Calculated properties

* rock-salt InN, S substitutional on N (S_N), 1 in 16: r2SCAN unit-cell parameter a 4.731 Å, average of the 6 shortest interatomic distances from the doping site 2.531 Å, relative change in mean atomic volume 4.522 %
* RuGa3 (P4_2/mnm): LDA unit-cell parameter a 6.392 Å, c 6.616 Å; vs experimental value: a = 6.473, c = 6.706 Å (diffraction)
* PdPtGeSi (Pmn2_1): PBEsol unit-cell parameter a 3.563 Å, b-axis length 5.700 Å, c 6.047 Å, mass density 10.88 g/cm^3, average distance from each atom to its closest neighbor 2.448 Å, separation of the closest pair of atoms 2.417 Å
* In6P3As2Sb (P3m1), Te substituting for As (site 2 of 2), 1 in 6: PBEsol unit-cell parameter a 4.319 Å, c 20.92 Å, average of the 4 shortest interatomic distances from the doping site 2.870 Å, relative change in mean atomic volume 2.016 %
* Y2TaNbO8 (C2): PBEsol unit-cell parameter a 6.959 Å, b-axis length 10.90 Å, c 5.047 Å
* TiSiC2 (Cm): r2SCAN unit-cell parameter a 26.36 Å, b-axis length 3.200 Å, c 5.565 Å, cell angle beta (conventional cell) 94.12 degrees
* hexagonal diamond Si (P63/mmc): PBE unit-cell parameter a 3.851 Å, c 6.366 Å, mass density 2.281 g/cm^3, average distance from each atom to its closest neighbor 2.364 Å, average distance from Si to its 4 nearest neighbors 2.368 Å; vs experimental value: a = 3.8, c = 6.28 Å (δ-Si, α-La type, decompressed from β-Si); Si (phase not stated): density 2.33 g/cm³ (77 K)
* ordered W0.5Mo0.5SeTe (Pm), Sb substitutional on Se (Sb_Se) (site 3 of 4), 25% Sb: PBE+D3(BJ) unit-cell parameter a 6.153 Å, b-axis length 3.379 Å, c 12.94 Å, average of the 3 shortest interatomic distances from the doping site 2.776 Å, relative change in mean atomic volume -1.093 %